compound  space group  case  method  remark  result  expt.
Cd1 Cu2 Ge1 Se2 Te2  C2  -  DFT (PBEsol)  -  bulk modulus B 59 GPa  -
calcium thioaluminate  Cccm  -  r2SCAN meta-GGA  -  heat of formation -1.65 eV per atom  -
tetragonal lead monoxide  -  -  r²SCAN+rVV10  -  cell volume per atom 19.8 Å³/atom  volume = 19.63 Å³/atom (78 K, diffraction)
As1 Sb1 Sr3  Pmmn  -  HSE06 hybrid DFT  -  theoretical density 4.278 g/cc; average nearest-neighbor distance ⟨dNN⟩ 3.173 Å; unit-cell edge length a 4.766 Å; unit cell dimension b 7.674 Å; cell length c 9.755 Å; mean bond length between the Sb site and its 8 nearest neighbours 3.535 Å  -
Ca3SiO5  P-43m  -  MACE-MPA-0 (machine-learned potential)  -  bulk modulus B 100 GPa  -
TiO  P-62m  -2.4% biaxial strain in the (10-10) plane  DFT (PBEsol)  without LO-TO splitting  highest Γ-point phonon frequency 612 1/cm  -
Ga1 Li1 S4 Zn2  I-42m  at 5 gigapascals  DFT (PBEsol)  without LO-TO splitting  highest Γ-point phonon frequency 470 1/cm  -
La3 Si1 Zn2  P4/mmm  -  DFT (PBEsol)  -  DOS near EF (about ±0.2 eV) 0.950 states/eV per atom; orientationally averaged unscreened plasma frequency 3.920 eV; free-carrier plasma energy in the ab plane 4.179 eV; free-carrier plasma energy in the c direction 3.341 eV; direction-averaged ρλ 13.54 10⁻¹⁶ Ω m²; in-plane ρ0 × λ (⊥ c) 11.55 10⁻¹⁶ Ω m²  -
Fr2 Ga2 O1 Sb2  C2/m  -  HSE06 hybrid DFT  -  mean bond length between the Sb site and its 3 nearest neighbours 2.752 Å  -
Ge2 Ti3 Zr1  I4mm  -  DFT (PBEsol)  -  DOS near EF (about ±0.2 eV) 0.928 states/eV per atom; G_VRH 62.35 GPa; Hill-averaged Young's modulus 162.1 GPa; C11 176.4 GPa; C12 131.3 GPa; C13 80.71 GPa  -
Cd1 S2 Sn1  R-3m  using the SnHgS2 cell parameters  r2SCAN meta-GGA  -  minimum optical phonon frequency ω_min at the Γ point (imaginary modes negative) 13.90 1/cm  -
SnGeSi  P-3m1  -  r²SCAN+SOC  -  DOS near EF (about ±0.2 eV) 0.021 states/eV per atom  -